wolframite nickel(II) tungstate ((100)-layered antiferromagnetic order) was studied in DFT (r2SCAN), where its largest spin moment on one atom equals 1.648 μB and its energy relative to the ferromagnetic start equals -16.41 meV per Ni atom. Measurements on NiWO4 (P2/c) find an ordered moment of 2.25 μB (for Ni, by neutron diffraction, on a single crystal).

Within PET-OMat-S (machine-learned potential), RuCoPdSi₆ (Imm2, #44) (remark: without LO-TO splitting) is found to have a top optical phonon of 419 cm⁻¹.

Within DFT-PBE, Sr₂Pt₂Cd (Immm, #71) (under +6.75% shear between [100] and [010]) is found to have a density of states within about 0.2 eV of the Fermi level of 0.443 states/eV per atom.

La2TaNbO8 (C2) (-2.25% biaxial strain in the (100) plane, other dimensions held) was studied in DFT (r2SCAN), where its mean distance to the nearest neighbour equals 1.975 Å, its shortest distance from Ta to its first shell of neighbours equals 1.867 Å and its longest distance from Ta to its first shell of neighbours equals 1.932 Å.

Ga₃PAs₂ (Cm, #8) (-2% axial strain in the [010] direction) was studied in DFT-PBE, where its volume equals 22.4 Å³ per atom.

Within DFT (r2SCAN), CrNbO4 (Cmcm) is found to have a largest spin moment on one atom of 2.854 μB.

ScGaMgO₄ (R3m, #160) was studied in SevenNet-0 (machine-learned potential), where its energy of formation equals -2.73 eV per atom.

CdGeBr6 (R3) was studied in PBE+D3(BJ), where its bulk modulus equals 14 GPa.

An atomically thin sheet of ZnSn₅O₆ was studied in DFT-PBEsol, where its calculated band gap equals 2.67 eV.

PdPtS₄O₁₀ (P-1, #2) was studied in rVV10, where its mean electron mass equals 2.44 electron masses.

Ga₅AlP₆ (C222, #21) (+2.4% equibiaxial strain in (001)) was studied in DFT-PBEsol, where its volume equals 20.7 Å³ per atom.

SiGe (Pmm2) (+0.8% biaxial strain in the (001) plane) was studied in PET-OMat-S (machine-learned potential), where its volume equals 22.2 Å³ per atom.